DFT (PBE) gives NiS (nickel sulfide) in Fm3̄m (+1.5% uniaxial strain parallel to [111]) a largest spin moment on one atom of 0.355 μB, an energy relative to the unstrained cell of 0.792 meV/atom and a uniaxial stress, positive in tension of 1.354 GPa. In the lab, unstrained NiS (B8 (NiAs type), P63/mmc) shows an ordered moment of 1.5 μB (for Ni, at 0 K). DFT (PBEsol) gives La4LiGaO8 in C2/m an electron effective mass of 0.85 electron masses. DFT (LDA) gives B₂MgO₆Ti in R3̄ a volume of 8.9 Å³ per atom. DFT (LDA) gives B2 RuSc ((111) biaxial strain, ε = +2%) a volume of 15.8 Å³ per atom. As measured, unstrained RuSc (Pm-3m) has a volume of 16.43 Å³/atom (diffraction). WC predicts that RuFe intermetallic in Pm3̄m has a density of states within about 0.2 eV of the Fermi level of 1.279 states/eV per atom, a mean Fermi velocity of 4.065 10⁵ m/s, a spin polarisation near the Fermi level of -21.35 % and a largest spin moment on one atom of 2.360 μB. DFT (PBE) gives SnCdS2 in P4/mmm (remark: without LO-TO splitting) a highest zone-center phonon of 184 cm⁻¹. MACE-MPA-0 (machine-learned potential) gives rock-salt EuTe in Fm-3m a bulk modulus of 39 GPa. In experiments on it, the bulk modulus is 40 GPa (high-pressure compression). RPBE predicts that Ca₂LiGe (calcium lithium germanide) in F4̄3m (remark: doubtful) has a mean Fermi velocity of 4.346 10⁵ m/s. DFT (PBEsol) gives C₂SiZr in P3m1 a hole mass (harmonic mean over directions) of 1.155 m_e. HSE06@PBE predicts that KLiNb₂O₆ (potassium lithium niobium oxide) in R3m has a calculated smallest direct gap of 3.943 eV. r2SCAN+rVV10 predicts that a sheet of In6TeS5 (remark: doubtful) has an ionization energy of 6.58 eV. PW91 predicts that CNNbTa in Pm (+2% biaxial strain in (001), no Poisson relaxation) has a density of states within about 0.2 eV of the Fermi level of 0.589 states/eV per atom, an energy relative to the unstrained cell of 21.12 meV/atom and a mean in-plane stress, positive in tension of 14.30 GPa. PBE+D3(BJ) predicts that 1T-PtSe₂ in P3̄m1 has a formation energy of -0.37 eV per atom. DFT (PBE) predicts that Ga6AlAs6Sb in Cm (-1.6% biaxial strain in the (001) plane) has a calculated band gap of 0.47 eV. optB86b-vdW gives YNbO4 in P21 a hole mass (harmonic mean over directions) of 1.773 m_e. DFT (PBEsol) gives NiCuAl₃ intermetallic in P3m1 (at p = 10 GPa) a density of states within about 0.2 eV of the Fermi level of 0.190 states/eV per atom.